First-principles data

Q: What does PBE give for KHgCl₃ (space group Pm-3m) (remark: without LO-TO splitting)?
A: The highest zone-center phonon frequency is 214 cm⁻¹.

Q: What does vdW-DF-C09 give for ordered Sn₁.₅Ge₁.₅N₄ (space group R3)?
A: The mean electron effective mass is 0.20 electron masses.

Task: estimate the WC result for PbAl₂TiO₆ (space group P-3m1).
Answer: density of states within about 0.2 eV of the Fermi level 0.408 states/eV per atom and largest spin moment on one atom 0.000 μB

Task: estimate the PBE result for ordered Mg₀.₅Zn₀.₅O (space group Cm).
Answer: mean electron effective mass 0.26 electron masses

Q: What does GFN1-xTB (tight binding) give for PtS2 (space group P-3m1) (+3% uniaxial strain along [1-100]) (remark: without LO-TO splitting)?
A: The highest zone-center phonon frequency is 451 cm⁻¹.
In the lab, PtS2 (P-3m1) shows a highest zone-centre phonon of 343 cm⁻¹ (film, Raman).

Q: What does PBE give for ZnTe (space group F-43m) ((001) biaxial strain, ε = -0.5%) (remark: doubtful)?
A: The mean electronic relative permittivity is 9.083.
In experiments on unstrained ZnTe (F-43m), the electronic permittivity is 7.28.

Q: What does PBE0 give for BeSc₂P₂S (space group P-6m2) (at a pressure of 6 GPa)?
A: The calculated smallest direct gap is 2.410 eV.

Q: What does rSCAN give for SrLaAuSi₃ (space group Amm2) (remark: doubtful)?
A: The density of states within about 0.4 eV of the Fermi level is 0.367 states/eV per atom.